BiPO4 [I41/a]
functional: PBE
formation energy from the elements: -1.85 eV atom⁻¹
experimental value: BiPO4 (monoclinic, P21/c): formation enthalpy -1173 kJ/mol

hexagonal CoH3K [#194]
functional: r2SCAN
formation energy from the elements: -0.23 eV atom⁻¹

monoclinic F2Fe [#12]
functional: r2SCAN+U
remark: the magnetic order is undecided
magnetic moment per atom: 1.33 μB/atom
experimental value: F2Fe (amorphous): saturation moment per atom 1.3 μB (film, approximate; saturated at high field, below 21 K, magnetization)

monoclinic K2MoO4 [#12]
functional: r2SCAN
magnetic moment per atom: 0.00 μB/atom

trigonal C2Cs3N2Na [#164]
functional: r2SCAN
formation energy from the elements: -0.20 eV atom⁻¹

monoclinic F12Li2Mo3 [#14]
functional: r2SCAN+U
calculated min. direct gap: 1.47 eV

monoclinic ClCoSe [#12]
functional: HSE06
calculated Eg: 2.14 eV

orthorhombic FePd2Se2 [#72]
functional: PBEsol
maximum local magnetic moment: 0.71 Bohr magnetons
μ0M: 0.00 T
spin polarization ratio at the Fermi energy (absolute value): 0.0 %
min(E_non-FM) − EFM: -7 meV per magnetic atom

rhombohedral BiLiTe2 [#166]
functional: r2SCAN
electronic dielectric permittivity εel (r2SCAN meta-GGA): 14.35

NpCu2Ge2 [I4/mmm]
functional: r2SCAN
maximum local magnetic moment: 3.76 Bohr magnetons
μ0M: 0.00 T
spin polarization ratio at the Fermi energy (absolute value): 0.0 %
min(E_non-FM) − EFM: -149 meV per magnetic atom
experimental value: ordered moment 1.2 μB (ThCr2Si2 type, for Np)

orthorhombic AuCuLi2O4 [#67]
functional: r2SCAN
formation energy from the elements: -1.08 eV atom⁻¹

LuPd2Pb [Pnma]
functional: r2SCAN
mean atomic volume: 20.8 Å³ per atom

AgAuS [Cmme]
functional: HSE06
calculated Eg: 2.64 eV

orthorhombic CaNO2Ta [#33]
functional: r2SCAN+rVV10
formation energy from the elements: -2.73 eV atom⁻¹

tetragonal CoGeZr [#129], no spin
functional: r2SCAN
shear modulus of elasticity: 92 GPa
Young's modulus of elasticity: 232 GPa

tetragonal BiInPt2Zr2 [#122]
functional: PBE
calculated density: 10.93 g cm⁻³
E_coh per atom: 5.55 eV atom⁻¹

monoclinic As2FeNaO7 [#4]
functional: r2SCAN+U
formation energy from the elements: -1.65 eV atom⁻¹

KBePO4 [P63]
functional: r2SCAN
formation energy from the elements: -2.69 eV atom⁻¹

orthorhombic AuCuS [#63]
functional: r2SCAN+rVV10
formation energy from the elements: -0.11 eV atom⁻¹

MnTcO3 [R32]
functional: r2SCAN+U
mean atomic volume: 11.2 Å³ per atom

orthorhombic Ge2Ir4K [#65]
functional: r2SCAN
formation energy from the elements: -0.12 eV atom⁻¹

Mn2BiSb [P-3m1], transition: Curie
functional: r2SCAN linear response
Curie-Weiss temperature from linear response: 754 K
energy width of the spin-wave dispersion from a linear-response (LR) calculation: 171 meV
magnon stiffness (linear response): 675 meV Å²

LuOBr [Pnma]
functional: r2SCAN+rVV10
mean atomic volume: 18.8 Å³ per atom
experimental value: LuOBr (P4/nmm): volume 19.73 Å³/atom (293 K, diffraction)

tetragonal Ba4Bi3O12Pb [#83]
functional: r2SCAN
mean atomic volume: 16.4 Å³ per atom